crystal & symmetry & case & experimental value & method & remark & result \\
\hline
palladium telluride Pd$_{13}$Te$_{3}$ & Fd$\bar{3}$m & - & - & MN15-L & - & DOS near E$_{F}$ (about ±0.4 eV) 0.511 states/eV per atom \\
manganese cobalt oxide Mn$_{2}$CoO$_{6}$ & - & 2D sheet & - & r2SCAN+rVV10 & - & E$_{vac}$ − E$_{VBM}$ 8.48 eV \\
YGa2 & P6/mmm & - & volume 21.05 Å³/atom (diffraction) & DFT-r2SCAN & - & volume per atom 20.8 Å^3/atom \\
β-Ni$_{2}$P$_{2}$O$_{7}$ (110) & - & 5.0 Å film & - & DFT-HSE06 & not the ground state & surface energy σ 0.56 J m⁻² \\
In$_{4}$Se$_{3}$S & Pm & - & - & rVV10 & - & formation energy -0.51 eV per atom \\
TaW$_{2}$Mo$_{3}$ intermetallic & P4/mmm & neutral W antisite on the Ta site (W$_\text{Ta}$), 24-atom cell, from the pure elements & - & SG4 & doubtful: it includes the strain energy of another functional's geometry & defect formation enthalpy ΔH$_{f}$ 0.51 eV \\
TiSn$_{3}$S$_{6}$Te$_{2}$ & P3m1 & neutral Te interstitial (Te$_\text{i}$), 36-atom cell, from the pure elements & - & PET-OMat-S (machine-learned potential) & doubtful: it includes the strain energy of another functional's geometry & defect formation enthalpy ΔH$_{f}$ 1.82 eV \\
kagome-staircase Ni$_{3}$V$_{2}$O$_{8}$ & - & Pt on the Ni site (Pt$_\text{Ni}$) (site 2 of 2), 1 in 6 & - & DFT-HSE06 & doubtful: the cell isn't fully relaxed & energy of substitution 4.36 eV \\
Cu$_{2}$GeSe$_{3}$ (110) & Cmc2$_{1}$ & 11.7 Å film & - & HISS & - & E$_{vac}$ − E$_{VBM}$ 5.93 eV \\
BaBi2O4 & R-3m & sheet, 1 layer & - & r2SCAN+D3(BJ) & - & cleavage energy E$_{cl}$ 0.34 J m⁻² \\
SnSSe & C2/c & sheet, 2 layers & SnSSe (alloy, P-3m1): band gap 1.59 eV (nanostructure, diffuse reflectance) & HSE06+D3 & - & computed electronic band gap 1.86 eV \\
β-ZrSi & Cmcm & Bi substituting for Si, 1 in 12 & - & DFT (LDA) & - & DOS near E$_{F}$ (about ±0.4 eV) 0.417 states/eV per atom \\
NbFe$_{2}$In intermetallic & Fm$\bar{3}$m & (110)-oriented surface, 8.6 Å film & - & HISS & doubtful: this k-mesh is coarse for a metal & work function Φ 4.68 eV \\
MnAu2Ga & Fm-3m & (110) surface, 4.5 Å film & - & PBEsol+DMFT & - & computed electronic band gap 0.00 eV \\
scandium uranium cobalt germanide ScU$_{3}$Co$_{6}$Ge$_{2}$ & P3m1 & - & - & PBEsol+SOC & - & magnetic moment 0.10 μ_B/atom \\
scandium sulfide Sc$_{4}$S & R$\bar{3}$m & (10$\bar{1}$1)-oriented surface, 8.8 Å film & - & DFT-PBEsol & - & computed electronic band gap 0.00 eV \\